formula  symmetry  system  experiment  theory  remark  result
Heusler InCu2Lu  Fm-3m, No. 225  -  a = 6.509 Å (diffraction)  PBE  -  length of lattice vector a 6.572 Å; calculated density 9.754 g/cm^3; mean NN distance 2.846 Å; minimum nearest-neighbour distance 2.846 Å
Cd2Zn2S3Se  P3m1  Br substituting for S (site 2 of 3), 1 in 12  -  PBE  -  length of lattice vector a 4.098 Å; length of lattice vector c 13.57 Å; mean distance between the dopant and its 4 nearest neighbours 2.816 Å; relative change in volume per atom 3.476 %
TaTiSi2  P-6m2, No. 187  -  -  PBEsol  -  length of lattice vector a 2.907 Å; length of lattice vector c 8.265 Å
ordered Ge0.75Sn0.25  P3m1, No. 156  -  -  PBE  -  length of lattice vector a 4.205 Å; length of lattice vector c 14.04 Å
ordered MoS0.5Se1.5  P3m1, No. 156  Cr-for-Mo substitution (next to 6 Se), 12.5% Cr  -  rev-vdW-DF2  doubtful  length of lattice vector a 3.257 Å; length of lattice vector c 12.82 Å; mean distance between the dopant and its 6 nearest neighbours 2.456 Å; relative change in volume per atom -0.969 %
D019 Co3W  P6_3/mmc, No. 194  Zr-for-W substitution, 1 in 6  -  PBE  -  length of lattice vector a 5.132 Å; length of lattice vector c 4.124 Å; mean distance between the dopant and its 12 nearest neighbours 2.615 Å; relative change in volume per atom 1.724 %
Si2C3  R-3m  B substituting for C (next to 4 Si), 16.7% B  -  PBEsol  -  length of lattice vector a 3.000 Å; length of lattice vector c 38.00 Å; mean distance between the dopant and its 4 nearest neighbours 1.957 Å; relative change in volume per atom 3.551 %
Ni2CoIrSi4  Pm, No. 6  -  -  PBEsol  -  length of lattice vector a 5.187 Å; lattice constant b 3.274 Å; length of lattice vector c 5.849 Å; calculated density 8.040 g/cm^3; mean NN distance 2.294 Å; average bond length from Ir to its 10 closest atoms 2.544 Å
Y3LuO6  R3  -  -  PBE  -  length of lattice vector a 5.760 Å; length of lattice vector c 15.09 Å
trigonal selenium  -  substitutional Sb dopant, 1 in 27  -  PBE+D3(BJ)  -  length of lattice vector a 4.066 Å; length of lattice vector c 5.158 Å; mean distance between the dopant and its 2 nearest neighbours 2.677 Å; relative change in volume per atom 0.773 %
ordered HgS0.8Se0.2  I-4m2, No. 119  -  -  PBEsol  -  length of lattice vector a 4.202 Å; length of lattice vector c 29.59 Å; calculated density 7.691 g/cm^3; mean NN distance 2.561 Å; minimum nearest-neighbour distance 2.551 Å
Mg3S2Se  P3m1, No. 156  In-for-Mg substitution (next to 3 S and 1 Se), 1 in 12  -  PBEsol  -  length of lattice vector a 4.091 Å; length of lattice vector c 10.04 Å; mean distance between the dopant and its 4 nearest neighbours 2.674 Å; relative change in volume per atom 2.364 %
Ti2NbHfO8  Cmm2, No. 35  -  -  PBEsol  -  length of lattice vector a 6.623 Å; lattice constant b 6.696 Å; length of lattice vector c 6.082 Å; calculated density 6.096 g/cm^3; mean NN distance 1.977 Å; average bond length from Nb to its 6 closest atoms 2.002 Å
Si2CGe  P3m1  B substituting for C, 1 in 9  -  PBEsol  -  length of lattice vector a 3.427 Å; length of lattice vector c 5.949 Å; mean distance between the dopant and its 4 nearest neighbours 2.059 Å; relative change in volume per atom 0.782 %
ordered Zn1.5Cd0.5SnO4  Pm, No. 6  -  -  PBEsol  -  length of lattice vector a 5.323 Å; lattice constant b 3.280 Å; length of lattice vector c 9.623 Å
SnSi2  I4_1/amd, No. 141  -  -  PBEsol  -  length of lattice vector a 4.092 Å; length of lattice vector c 17.48 Å; calculated density 3.967 g/cm^3; mean NN distance 2.459 Å; shortest distance between non-H atoms 2.403 Å
La2ScInO6  P21/c  -  -  PBEsol  -  length of lattice vector a 5.668 Å; lattice constant b 5.853 Å; length of lattice vector c 9.907 Å; calculated density 6.571 g/cm^3; mean NN distance 2.154 Å; conventional-cell β 124.9 deg
LiAg2  P-3m1  Cd substituting for Li, 1 in 9  -  PBE  -  length of lattice vector a 2.933 Å; length of lattice vector c 6.941 Å; mean distance between the dopant and its 12 nearest neighbours 2.893 Å; relative change in volume per atom 1.404 %
FeCoNi  P3m1  -  -  PBE  -  length of lattice vector a 2.501 Å; length of lattice vector c 6.204 Å; calculated density 8.575 g/cm^3; mean NN distance 2.501 Å; minimum nearest-neighbour distance 2.501 Å
Sr3Fe2O5Br2  I4/mmm  Ni substituting for Fe, 1 in 4  -  PBE+D3(BJ)  not the ground state; doubtful  length of lattice vector a 3.917 Å; length of lattice vector c 25.68 Å; mean distance between the dopant and its 5 nearest neighbours 2.003 Å; relative change in volume per atom 0.418 %
VHfS4  P2/m, No. 10  -  -  PBE+D3(BJ)  -  length of lattice vector a 5.582 Å; lattice constant b 3.416 Å; length of lattice vector c 5.934 Å; calculated density 5.249 g/cm^3; mean NN distance 2.416 Å; conventional-cell β 90.13 deg
phenacite-type germanium nitride  -  -  a = 8.032 Å (powder diffraction)  PBEsol  -  length of lattice vector a 8.055 Å; length of lattice vector c 3.084 Å
MgZn2O3  P3m1  -  -  PBE  -  length of lattice vector a 3.291 Å; length of lattice vector c 15.71 Å
TaHfO4  R-3m, No. 166  -  -  PBE  -  length of lattice vector a 3.546 Å; length of lattice vector c 17.64 Å; calculated density 10.98 g/cm^3; mean NN distance 2.175 Å; minimum nearest-neighbour distance 2.170 Å